HSE06 hybrid DFT gives SrMgIn2 (Fm-3m, cubic) a volume of 27.7 Å³/atom.

r2SCAN meta-GGA gives Ta2Ru (P4/mmm, tetragonal) a lowest optical phonon at the zone centre (negative if imaginary) of 79.49 cm⁻¹.

r2SCAN meta-GGA gives CaZn3In (I4mm, tetragonal) an energy of formation of -0.26 eV/atom.

r2SCAN meta-GGA gives Na2ZnGeCl6 (R3, rhombohedral) (remark: doubtful) a hole mass (harmonic mean over directions) of 4.694 m_e.

PET-OMat-S (machine-learned potential) predicts that ordered Ta0.5Nb0.5Co3 (Fm-3m, cubic) (under biaxial strain of +3% in the (110) plane) has a volume of 12.6 Å³/atom.

HSE06 hybrid DFT predicts that CoPt3 (R-3m, rhombohedral) has an energy of formation of -0.29 eV/atom.

MACE-MPA-0 (machine-learned potential) gives AgNi4Sn (F-43m, cubic) (lattice fixed to that of AgCu4Sn) a lowest optical phonon at the zone centre (negative if imaginary) of 43.96 cm⁻¹.

HSE06+D3(BJ) gives MgAl2Se4 (R-3m, rhombohedral) a computed band gap of 2.02 eV.

r2SCAN+SOC gives Fr2NbSeCl5 (I4mm, tetragonal) a volume of 33.5 Å³/atom.

r2SCAN meta-GGA gives cubic aluminum phosphide a computed band gap of 1.92 eV. As measured, AlP (F-43m) has a band gap of 2.5 eV.

HSE06 hybrid DFT predicts that Li2MgSnSe3S (P1, triclinic) has an energy of formation of -1.09 eV/atom.

HSE06 hybrid DFT gives RaBaSe2 (R-3m, rhombohedral) a computed band gap of 2.93 eV.

M11 predicts that ordered Ba0.5Ca0.5Te (P4/mmm, tetragonal) has a computed smallest direct gap of 6.664 eV.

PET-OMat-S (machine-learned potential) gives ordered YAs0.75Sb0.25 (Cmmm, orthorhombic) an energy of formation of -1.44 eV/atom.

PBEsol+DMFT gives Nb2VAu9 (P-3m1, trigonal) a largest lasting moment of a d shell in the paramagnet of 3.378 μB and a largest instantaneous moment of a d shell of 3.526 μB.

r2SCAN meta-GGA gives Ta2O5 (Cmmm) (+2% biaxial strain in the (001) plane, other dimensions held) an energy relative to the unstrained cell of 19.76 meV/atom and a mean in-plane stress, positive in tension of 10.90 GPa.

MEAM (force field) gives 6H-silicon carbide (ε_biax = +2.4% in the (0001) plane, all other strains zero) an energy relative to the unstrained cell of 21.59 meV/atom and a mean in-plane stress, positive in tension of 13.29 GPa.

EAM (force field) gives Pt2AuCu2 (C2/m, monoclinic) a shear modulus (Hill average) of 52.08 GPa, a Young's modulus (Hill average) of 143.8 GPa, a highest zone-centre vibration of the computed cell of 201.2 cm⁻¹, a Poisson's ratio (Hill average) of 0.381, a longitudinal speed of sound in a polycrystal of 3.958 km/s and a transverse speed of sound in a polycrystal of 1.735 km/s.

DD-r2SCANH predicts that Cs2PdS2 (Immm) has a computed smallest direct gap of 2.882 eV.

DFT (PBEsol) predicts that CdCo2P2 (I4/mmm) has an energy of formation of -0.41 eV/atom.

HSE06 hybrid DFT gives Fe2Pd5Pt (I4/mmm, tetragonal) an energy of formation of -0.38 eV/atom.

r2SCAN meta-GGA gives BaCu2As2 (P4/nmm, tetragonal) (shear strain of +1.2% between the [001] and [100] directions) a density of states within about 0.2 eV of the Fermi level of 0.387 states/eV per atom, an energy relative to the unstrained cell of 0.549 meV/atom and a shear stress of 0.725 GPa.

HSE06 hybrid DFT gives CdInSbSe (R3m) a computed band gap of 0.42 eV.

DFT (PBEsol) predicts that ZnMoN2 (P63/mmc) has an energy of formation of -0.41 eV/atom.

PET-OMAD-S (machine-learned potential) predicts that In2AlBP4 (Amm2, orthorhombic) has a lowest optical phonon at the zone centre (negative if imaginary) of 58.79 cm⁻¹.

r2SCAN meta-GGA predicts that Sn3S2Se (Immm, orthorhombic) has a density of 5.427 g/cm³, a mean distance to the nearest neighbour of 2.912 Å, a lattice constant a of 4.160 Å, a lattice constant b of 5.891 Å, a lattice constant c of 12.47 Å and a mean distance from the Sn site to its 6 nearest neighbours of 2.942 Å.

HSE06 hybrid DFT predicts that Ca4Au4AsP3 (Fmm2) has a computed band gap of 0.00 eV.

DFT (PBEsol) predicts that ordered Hf1.5Ti0.5CN (Pmm2, orthorhombic) (remark: without LO-TO splitting) has a top optical phonon of 688 cm-1.

r2SCAN meta-GGA gives Zn3Se2Te (Imm2) (-3% biaxial strain in the (001) plane) (remark: without LO-TO splitting) a top optical phonon of 226 cm-1.

vdW-DF3-opt1 predicts that Na2CdGeSe2S2 (C2) has a hole mass (harmonic mean over directions) of 0.776 m_e and an energy of mixing from Na2CdGeSe4 and Na2CdGeS4 in the I-42m structure of 4.100 meV/atom.

PET-OMat-S (machine-learned potential) predicts that ordered Hg0.5Zn0.5Se (Pmc21, orthorhombic) has a shear modulus (Hill average) of 18.85 GPa, a Young's modulus (Hill average) of 49.98 GPa, a Poisson's ratio (Hill average) of 0.326, a longitudinal speed of sound in a polycrystal of 3.345 km/s, a transverse speed of sound in a polycrystal of 1.700 km/s and an elastic Debye temperature of 189.1 K.

TASK gives Y2Se3 (C2/m) a computed band gap of 2.45 eV.